DFT results

We ran PET-MAD-S 1.6 (machine-learned potential) on La2Rh2Ag (P2/m) (biaxial ε∥ = -2.4%, (001) plane) and found that its lowest optical phonon at the zone centre (negative if imaginary) is 57.06 cm⁻¹.

When Zr2SSeTe2 (P3m1) (-0.5% strain applied along the [11-20] axis) is calculated with r2SCAN+D3(BJ), the mean transverse strain is 0.104 %.

We ran r2SCAN meta-GGA on CsNa2LaCl6 (R3) and found that its lowest optical phonon at the zone centre (negative if imaginary) is 41.56 cm⁻¹, its mean electronic relative permittivity is 2.567, its long-wavelength refractive index (mean over directions) is 1.602 and its birefringence (extraordinary less ordinary index) is -0.014.

When Si3GeC6 (Cm) is calculated with r2SCAN meta-GGA (remark: doubtful: the cell and its end members may not have kept one structure), the energy of mixing from Si2C3 and Ge2C3 in the C2/m structure is 3.477 meV/atom.

When GaB2As3 (P3m1) (using the GaB2P3 cell parameters) is calculated with r2SCAN+D4, the computed band gap is 0.00 eV.

We ran DFT (PBEsol) on Au3VSSe3 (R3m) and found that its lowest optical phonon at the zone centre (negative if imaginary) is 31.61 cm⁻¹.

We ran r2SCAN meta-GGA on La4CS2 (Cmmm) and found that its density is 5.352 g/cm³, its mean distance to the nearest neighbour is 2.754 Å, its lattice constant a is 8.491 Å, its lattice constant b is 11.59 Å, its lattice constant c is 3.985 Å and its mean distance from the La site to its first shell of neighbours is 2.840 Å.

We ran PET-OMAD-S (machine-learned potential) on WVN (P2/m) and found that its shear modulus (Hill average) is 110.1 GPa, its Young's modulus (Hill average) is 291.6 GPa, its Poisson's ratio (Hill average) is 0.324, its longitudinal speed of sound in a polycrystal is 5.818 km/s, its transverse speed of sound in a polycrystal is 2.970 km/s and its elastic Debye temperature is 445.0 K.

We ran r2SCAN meta-GGA on Cu3Al2 (I4/mmm) and found that its volume is 12.6 Å³/atom.

When CsCl-type MgO is calculated with rigid-ion Morse (force field), the volume is 9.0 Å³/atom. Experimentally, MgO (Fm-3m) has a volume of 9.34 Å³/atom (diffraction).

We ran rVV10 on Zr3SSe5 (P3m1) and found that its energy of formation is -1.38 eV/atom.

When Al3CuNi2 (Imma) is calculated with HISS, the density of states within about 0.4 eV of the Fermi level is 0.281 states/eV per atom, the highest zone-centre vibration of the computed cell is 387.8 cm⁻¹ and the energy of mixing from AlCu and AlNi in the P6/mmm structure is -11.58 meV/atom.

When ordered Sn0.375Ge0.625 (P-4m2) (biaxial ε∥ = +1.5%, (110) plane) is calculated with DFT (PBEsol), the lowest optical phonon at the zone centre (negative if imaginary) is 47.33 cm⁻¹.

When Ga2Al2N3Sb (Cmm2) is calculated with r2SCAN meta-GGA, the volume is 14.6 Å³/atom.

When Li6PO5F (F-43m) is calculated with BLYP, the mean electronic relative permittivity is 2.360, the long-wavelength refractive index (mean over directions) is 1.536 and the birefringence (extraordinary less ordinary index) is 0.000.

When AgIBr6 (Fm-3m) is calculated with DFT-LDA, the bulk modulus is 30 GPa.

When Ba4SeTe3 (Cmmm) (-1.6% biaxial strain in the (001) plane) is calculated with DFT (PBEsol), the static permittivity is 13.3.

When Ba2IrZnO6 (Fm-3m) (+1% biaxial strain in the (001) plane) is calculated with PBEsol+SOC (remark: not the ground state), the density of states within about 0.2 eV of the Fermi level is 0.507 states/eV per atom, the largest spin moment on one atom is 0.828 μB and the largest orbital moment on one atom, in size is 0.086 μB.

When K4Ba4AsP3 (P-43m) is calculated with DFT (PBEsol) (remark: doubtful), the static permittivity is 10.7.

When Ba2SeH2 (P-3m1) is calculated with r2SCAN meta-GGA, the volume is 27.5 Å³/atom.

When Hf2SiPTe2 (P-4m2) is calculated with HSE06+D3(BJ), the volume is 20.5 Å³/atom.

When Ga4PAs2Sb (R3m) is calculated with DFT (PBEsol), the volume is 23.4 Å³/atom.

We ran LC-ωPBE on Cs2RbMg3H9 (R-3m) (-3% strain applied along the [11-20] axis) and found that its computed band gap is 8.98 eV.

We ran DFT (PBEsol) on ordered Sr0.5Ba0.5Br (R-3m) and found that its elastic Debye temperature is 108.0 K.

When TaMo6 (R-3m) is calculated with HSE12s, the computed band gap is 0.00 eV.

When TaMoN2 (Pmma) is calculated with PBEsol+DMFT, the largest lasting moment of a d shell in the paramagnet is 0.108 μB, the largest instantaneous moment of a d shell is 1.642 μB and the mass enhancement of the quasiparticles is 1.083.

When ZrVB4 (P6/mmm) is calculated with HSEsol+SOC, the computed band gap is 0.00 eV.

When Mg2HgZnSe4 (R3m) is calculated with r2SCAN meta-GGA, the energy of formation is -0.98 eV/atom.

We ran HSE06 hybrid DFT on RhSn2 (I4/mcm) (using the CoSn2 cell parameters) and found that its computed band gap is 0.00 eV. Experimentally, unstrained RhSn2 (C16, I4/mcm) has a band gap of 0 eV (a metal, no gap).

We ran SCAN+rVV10 on CuPt-type In0.5Al0.5P (biaxial ε∥ = -3%, (0001) plane) and found that its volume is 21.7 Å³/atom.

When CaCdO2 (R-3m) is calculated with SevenNet-l3i5 (machine-learned potential), the shear modulus (Hill average) is 44.63 GPa, the Young's modulus (Hill average) is 117.8 GPa, the elastic constant C11 is 180.5 GPa, the elastic constant C12 is 78.82 GPa, the elastic constant C13 is 72.14 GPa and the elastic constant C33 is 173.1 GPa.

We ran DFT (PBEsol) on Cu2ZnGeTeS3 (Cm) and found that its highest zone-centre vibration of the computed cell is 347.7 cm⁻¹ and its energy of mixing from Cu2ZnGeTe4 and Cu2ZnGeS4 in the I-42m structure is 33.30 meV/atom.